Simulation summary

ordered Hg0.5Zn0.5Se0.5Te0.5 in P2, No. 3 was studied in rSCAN, where its calculated maximum gap around the Fermi energy equals 0.343 eV and its calculated electronic gap between occupied and empty levels equals 0.343 eV.

Within PBEsol, a (010)-oriented surface of CuNa2F4 in P21/c, No. 14 (9.2 Å thick film) is found to have a surface energy γ of 0.46 J/m^2.

A (001)-oriented surface of Ga2Ge2O7 in C2/c, No. 15 (9.3 Å thick film) was studied in HSE06@PBE, where its calculated bandgap equals 4.50 eV.

Within r²SCAN+D3(BJ)-ATM, a tungsten substitutional on tantalum in TaVC2 in P4/mmm, No. 123 (substituted fraction x = 1/8) is found to have an electronic DOS in a window of about ±0.4 eV centered on the Fermi energy of 0.494 states/eV per atom.

A (0001)-oriented surface of corundum-type indium sulfide (11.6 Å thick film) was studied in LDA, where its ionization energy equals 6.89 eV.

A phosphorus substitutional on tellurium in ordered CdSe0.5Te0.5 in R3m, No. 160 (-2.4% (0001) biaxial strain ({111} of the parent cubic lattice), 1 out of 7 replaced) was studied in PBEsol, where its lattice constant a equals 4.343 angstrom, its c equals 21.89 angstrom, its average distance from the impurity site to the 4 nearest atoms equals 2.474 angstrom and its relative change in volume per atom equals -1.071 %.

A (11-20)-oriented surface of Y3LaO6 in P3m1, No. 156 (3.7 Å thick film) was studied in HSE06+D3(BJ), where its ionization energy equals 5.32 eV.

Within MACE-MPA-0 (machine-learned potential), a neutral copper vacancy in ordered CuGaS1.5Se0.5 in C2, No. 5 (32-atom host supercell, chemical potentials taken from the elemental phases) is found to have an E_f of 0.44 eV.

A neutral cadmium-on-tellurium antisite defect (site 2 of 3) in ordered Cd0.5Zn0.5Se0.5Te0.5 in Cm, No. 8 (24-atom host supercell, chemical potentials taken from the elemental phases) was studied in rev-vdW-DF2 (remark: doubtful: it includes the strain energy of another functional's geometry), where its E_f equals 2.51 eV.

Within LDA, the (11-20) surface of CdSnTe3 in R3m (4.4 Å film) is found to have an ionization energy of 5.25 eV.

A (110)-oriented surface of bcc molybdenum (11.2 Å thick film) was studied in r2SCAN, where its E_vac − E_F equals 4.49 eV. In the lab, it shows a work function of 4.95 eV ((110) face).

Within r2SCAN, P substituting for Se (site 3 of 3) in a sheet of W2MoS3Se3 (16.7% P) (remark: doubtful) is found to have an E_vac − E_F of 5.66 eV.

Within PET-OMat-S (machine-learned potential), a (11-20)-oriented surface of copper indium oxide in P3m1, No. 156 (8.6 Å thick film) is found to have a surface energy γ of 0.46 J/m^2.

BaCaZr2O6 in I-42m was studied in r2SCAN, where its calculated bandgap equals 4.24 eV.

Within LAK, a nitrogen substitutional on carbon (site 3 of 3) in Ta2Zr3C5 in R-3m, No. 166 (doped with 20% nitrogen) is found to have an electronic DOS in a window of about ±0.4 eV centered on the Fermi energy of 0.251 states/eV per atom.

NiCo2Si6 in P-3m1, No. 164 was studied in SevenNet-0 (machine-learned potential), where its formation energy equals -0.45 eV per atom.